Within PBE0, zinc-blende CdSe (space group F-43m) is found to have a unit-cell edge length a of 6.138 Å. In the lab, it shows a = 6.052 Å (zincblende, 300 K).
gadolinium manganite (space group Pnma, #62) was studied in DFT-LDA, where its unit-cell edge length a equals 5.466 Å, its lattice constant b equals 7.423 Å and its c lattice constant equals 5.184 Å. Experiment gives it a = 5.866, b = 7.431, c = 5.318 Å (diffraction, on the paper's own axes).
CaV2O6 (space group C2/m) was studied in LAK, where its unit-cell edge length a equals 9.996 Å, its lattice constant b equals 3.657 Å, its c lattice constant equals 7.148 Å and its ∠(a, c) equals 104.11 deg. Experimentally, it has a = 10.049, b = 3.671, c = 7.033 Å (powder XRD, on the paper's own axes).
Within DFT-LDA, eta-AuSn4 (space group Ccce, #68) is found to have a unit-cell edge length a of 6.458 Å, a lattice constant b of 11.678 Å and a c lattice constant of 6.421 Å. In experiments on AuSn4 (Ccce), a = 6.516 Å (298 K, Bond X-ray diffractometry, on the paper's own axes).
titanium beryllide (space group I4/mmm, #139) was studied in rVV10, where its unit-cell edge length a equals 7.309 Å and its c lattice constant equals 4.124 Å. Experiment gives TiBe12 (I4/mmm) a = 7.35, c = 4.19 Å (powder diffraction).
rocksalt thorium mononitride (space group Fm-3m, #225) was studied in rVV10, where its unit-cell edge length a equals 5.226 Å. In the lab, it shows a = 5.159 Å (NaCl type, 298 K, melted in 1.5 atm N2, purest sample, Debye-Scherrer X-ray diffraction).
Within BLYP, CdCsSe3Y (space group Cmcm, #63) is found to have a unit-cell edge length a of 4.395 Å, a lattice constant b of 16.826 Å and a c lattice constant of 11.485 Å. In the lab, it shows a = 4.239, b = 15.819, c = 11.064 Å (153 K, diffraction, on the paper's own axes).
Sr2(VO)3(SeO3)5 (space group Pnma) was studied in SCAN, where its unit-cell edge length a equals 16.695 Å, its lattice constant b equals 10.635 Å and its c lattice constant equals 9.047 Å. Experimentally, it has a = 16.921, b = 10.644, c = 9.059 Å (293 K, diffraction, on the paper's own axes).
Within r2SCAN+D3, Lu5Si3 (space group P6_3/mcm, #193) is found to have a unit-cell edge length a of 8.150 Å and a c lattice constant of 6.084 Å. When it is measured, a = 8.21 Å.
LaOs4Sb12 (space group Im-3, #204) was studied in HSE06 hybrid DFT, where its unit-cell edge length a equals 9.310 Å. Experiment gives it a = 9.309 Å (filled skutterudite, powder X-ray diffraction).
BaS2Sn (space group P2_1/c, #14) was studied in HSEsol, where its unit-cell edge length a equals 6.046 Å, its lattice constant b equals 12.114 Å, its c lattice constant equals 6.214 Å and its ∠(a, c) equals 96.73 deg. Measurements on it find a = 6.092, b = 12.162, c = 6.246 Å (monoclinic, P21/c setting, powder XRD, on the paper's own axes).
Within MS2, B6LaNi12 (space group Cmc2_1, #36) is found to have a unit-cell edge length a of 9.519 Å, a lattice constant b of 7.327 Å and a c lattice constant of 10.968 Å. When it is measured, a = 9.598, b = 7.414, c = 11.075 Å (diffraction, on the paper's own axes).
Within rev-vdW-DF2, face-centered cubic gold is found to have a unit-cell edge length a of 4.127 Å. As measured, it has a = 4.08 Å (fcc).
Within vdW-DF-cx, S3SnZr (space group Pnma, #62) is found to have a unit-cell edge length a of 9.142 Å, a lattice constant b of 3.703 Å and a c lattice constant of 13.678 Å. In experiments on it, a = 9.188, b = 3.717, c = 13.839 Å (295 K, diffraction, on the paper's own axes).
Within PBE0, paratellurite (tellurium dioxide) is found to have a unit-cell edge length a of 4.877 Å and a c lattice constant of 7.718 Å. As measured, it has a = 4.796, c = 7.626 Å (paratellurite, single crystal).
bixbyite-type thulium(III) sulfide was studied in optB86b-vdW, where its unit-cell edge length a equals 12.453 Å. Experimentally, it has a = 12.489 Å (diffraction).
Within r2SCAN meta-GGA, yttrium gallium garnet (space group Ia-3d, #230) is found to have a unit-cell edge length a of 12.285 Å. When it is measured, a = 12.27 Å (garnet).
Within rVV10, TbIG (terbium iron garnet) is found to have a unit-cell edge length a of 12.484 Å. In experiments on Tb3Fe5O12 (Ia-3d), a = 12.45 Å (garnet).
Within rev-vdW-DF2, Zn2P2S6 (space group C2/m) is found to have a unit-cell edge length a of 5.969 Å, a lattice constant b of 10.337 Å, a c lattice constant of 6.741 Å and a ∠(a, c) of 107.06 deg. Experimentally, it has a = 5.97 Å (on the paper's own axes).
tetragonal rubidium dihydrogen phosphate was studied in AM05, where its unit-cell edge length a equals 7.692 Å and its c lattice constant equals 7.318 Å. In experiments on it, a = 7.606, c = 7.301 Å (KDP type, 298 K).
Within B3LYP, B2 HfRu is found to have a unit-cell edge length a of 3.263 Å. Experiment gives HfRu (Pm-3m) a = 3.233 Å (diffraction).
Within PBE+U, NaO6Si2V pyroxene is found to have a unit-cell edge length a of 9.782 Å, a lattice constant b of 8.825 Å, a c lattice constant of 5.369 Å and a ∠(a, c) of 106.85 deg. In the lab, NaO6Si2V (C2/c) shows a = 9.634, b = 8.741, c = 5.296 Å (on the paper's own axes).
Within vdW-DF3-opt2, ferroelectric sodium nitrite is found to have a unit-cell edge length a of 3.491 Å, a lattice constant b of 5.416 Å and a c lattice constant of 5.519 Å. Measurements on NaNO2 (Imm2) find a = 3.642, b = 5.375, c = 5.653 Å (diffraction, on the paper's own axes).
bismuthinite (Bi2S3) (space group Pnma) was studied in revTPSS, where its unit-cell edge length a equals 11.332 Å, its lattice constant b equals 3.988 Å and its c lattice constant equals 11.072 Å. Measurements on it find a = 11.322 Å (powder X-ray diffraction, on the paper's own axes).